{"compound": "Au", "system": "+1.6% uniaxial strain along [001]", "method": "DFT (PBEsol)", "theoretical density [g/cm^3]": 19.21, "mean nearest-neighbour distance [angstrom]": 2.865, "minimum distance from Au to its nearest neighbors [angstrom]": 2.865, "first-shell Au bond distance (max.) [angstrom]": 2.899, "mean lateral strain ε_lat [%]": -0.731, "experiment": "unstrained Au (native gold, Fm-3m): density = 19.3 g/cm³"}
{"compound": "Ca2NBr", "space_group": "R-3m", "method": "DFT (PBEsol)", "theoretical density [g/cm^3]": 3.636, "mean nearest-neighbour distance [angstrom]": 2.593, "lattice constant a [angstrom]": 3.668, "lattice constant c [angstrom]": 20.46, "average of the 3 shortest interatomic distances from the Ca site [angstrom]": 2.440, "experiment": "a = 3.717, c = 21.558 Å"}
{"compound": "cubic perovskite CaCsCl3", "method": "DFT (PBE)", "theoretical density [g/cm^3]": 2.847, "mean nearest-neighbour distance [angstrom]": 2.957, "lattice constant a [angstrom]": 5.462, "average of the 6 shortest interatomic distances from the Ca site [angstrom]": 2.731, "experiment": "density = 2.9 g/cm³, a = 5.399 Å (cubic perovskite, 260 K, neutron powder diffraction)"}
{"compound": "Sn4S3Se3Te2", "space_group": "Pm", "method": "PBE+D3(BJ)", "theoretical density [g/cm^3]": 5.706, "mean nearest-neighbour distance [angstrom]": 2.687, "lattice constant a [angstrom]": 6.074, "unit cell dimension b [angstrom]": 3.819, "lattice constant c [angstrom]": 13.34, "β angle of the conventional unit cell [°]": 90.83}
{"compound": "ZnSnN2", "space_group": "Pm", "method": "DFT (PBE)", "theoretical density [g/cm^3]": 6.257, "mean nearest-neighbour distance [angstrom]": 2.046, "lattice constant a [angstrom]": 5.552, "unit cell dimension b [angstrom]": 6.855, "lattice constant c [angstrom]": 5.915, "β angle of the conventional unit cell [°]": 90.04}
{"compound": "Au4Co2Fe", "space_group": "R-3m", "method": "DFT (PBEsol)", "theoretical density [g/cm^3]": 15.57, "mean nearest-neighbour distance [angstrom]": 2.671, "lattice constant a [angstrom]": 2.771, "lattice constant c [angstrom]": 46.26, "average of the 12 shortest interatomic distances from the Au site [angstrom]": 2.763}
{"compound": "InB3N4", "space_group": "C2/m", "method": "r2SCAN+D3(BJ)", "theoretical density [g/cm^3]": 4.053, "mean nearest-neighbour distance [angstrom]": 1.555, "lattice constant a [angstrom]": 28.78, "unit cell dimension b [angstrom]": 2.625, "lattice constant c [angstrom]": 4.410, "β angle of the conventional unit cell [°]": 90.17}
{"compound": "Nb2BiCsO7", "space_group": "P4/mmm", "method": "DFT (PBEsol)", "theoretical density [g/cm^3]": 6.274, "mean nearest-neighbour distance [angstrom]": 2.104, "lattice constant a [angstrom]": 3.873, "lattice constant c [angstrom]": 11.29, "average of the 12 shortest interatomic distances from the Bi site [angstrom]": 2.692}
{"compound": "VSi", "space_group": "Fm-3m", "method": "DFT-LDA", "theoretical density [g/cm^3]": 4.771, "mean nearest-neighbour distance [angstrom]": 2.396, "lattice constant a [angstrom]": 4.792, "average of the 6 shortest interatomic distances from the Si site [angstrom]": 2.396}
{"compound": "Pd3Pt3Fe2", "space_group": "P4mm", "method": "DFT (PBEsol)", "theoretical density [g/cm^3]": 14.90, "mean nearest-neighbour distance [angstrom]": 2.708, "lattice constant a [angstrom]": 3.840, "lattice constant c [angstrom]": 7.679, "average of the 12 shortest interatomic distances from the Pd site [angstrom]": 2.712}
{"compound": "PdIn", "space_group": "P-3m1", "method": "DFT (r2SCAN)", "theoretical density [g/cm^3]": 9.385, "mean nearest-neighbour distance [angstrom]": 2.680, "lattice constant a [angstrom]": 3.262, "lattice constant c [angstrom]": 8.497, "average of the 6 shortest interatomic distances from the Pd site [angstrom]": 2.732}
{"compound": "SnAgIn2", "space_group": "P4/mmm", "method": "DFT (PBE)", "theoretical density [g/cm^3]": 7.877, "mean nearest-neighbour distance [angstrom]": 3.106, "lattice constant a [angstrom]": 3.312, "lattice constant c [angstrom]": 8.766, "average of the 12 shortest interatomic distances from the Ag site [angstrom]": 3.129}